compound & symmetry & system & theory & remark & result & lab value \\
\hline
Ti2NbVO8 & Immm & under biaxial strain of -0.8% in the (010) plane & DFT (PBEsol) & - & volume 10.4 Å³/atom & - \\
wurtzite GaP & P63mc & -1% uniaxial strain along [11-20] & GFN1-xTB (tight binding) & without LO-TO splitting & highest zone-center phonon frequency 315 cm-1 & unstrained GaP (F-43m): highest zone-centre phonon = 364.8 cm⁻¹ (far-infrared ellipsometry) \\
InAlTe2 & R-3m & uniaxial strain ε = +1.2% along [11-20] & DFT (PBEsol) & - & calculated band gap 0.00 eV & - \\
HgInGaTe4 & I-4 & biaxially strained by +2.25% in the (001) plane, cell otherwise fixed & DFT (LDA) & - & mean electron effective mass 0.06 m_e & - \\
GeSi2O6 & C2 & under biaxial strain of +1% in the (001) plane & DFT (PBE) & - & energy relative to the unstrained cell 0.436 meV/atom; mean in-plane stress, positive in tension 0.777 GPa & - \\
PbZnO2 & P4/nmm & +1% biaxial strain in the (001) plane & DFT (LDA) & - & hole mass (harmonic mean over directions) 0.809 m_e & - \\
NaMgPO3 & Cmcm & - & DFT (r2SCAN) & - & formation energy -1.72 eV/atom & - \\
hcp Ta & P63/mmc & - & DFT (r2SCAN) & - & density 16.20 g/cm³; mean distance to the nearest neighbour 2.894 Å; lattice constant a 2.894 Å; lattice constant c 5.115 Å; mean distance from the Ta site to its 12 nearest neighbours 2.974 Å & Ta (Im-3m): density = 16.6 g/cm³ (bulk) \\
WSnS2Te2 & Imm2 & under biaxial strain of +1% in the (100) plane & DFT (PBE) & - & density of states within about 0.4 eV of the Fermi level 0.436 states/eV per atom & - \\
Na2V3Cl8 & R-3m & - & DFT (PBEsol) & not the ground state & largest spin moment on one atom 2.812 μB & - \\
SnMgSe2 & P4mm & - & rev-vdW-DF2 & - & formation energy -0.60 eV/atom & - \\
Ba3Mg2Hf3As10 & Amm2 & - & AM05 & - & density of states within about 0.4 eV of the Fermi level 0.332 states/eV per atom & - \\
Fe2RhCo & Cmcm & under biaxial strain of +1.5% in the (001) plane & PET-OMat-S (machine-learned potential) & - & energy relative to the unstrained cell 5.343 meV/atom; mean in-plane stress, positive in tension 4.406 GPa & - \\
MoSb2 & Pnnm & - & LAK & doubtful: it includes the strain energy of another functional's geometry & formation energy 0.25 eV/atom & - \\
Ba2BiTaO6 & R-3 & under biaxial strain of -2% in the (0001) plane & MACE-MPA-0 (machine-learned potential) & - & volume 16.0 Å³/atom & - \\
ScInN2 & R-3m & +2% biaxial strain in the (0001) plane, other dimensions held & DFT (PBEsol) & without LO-TO splitting & highest zone-center phonon frequency 549 cm-1 & - \\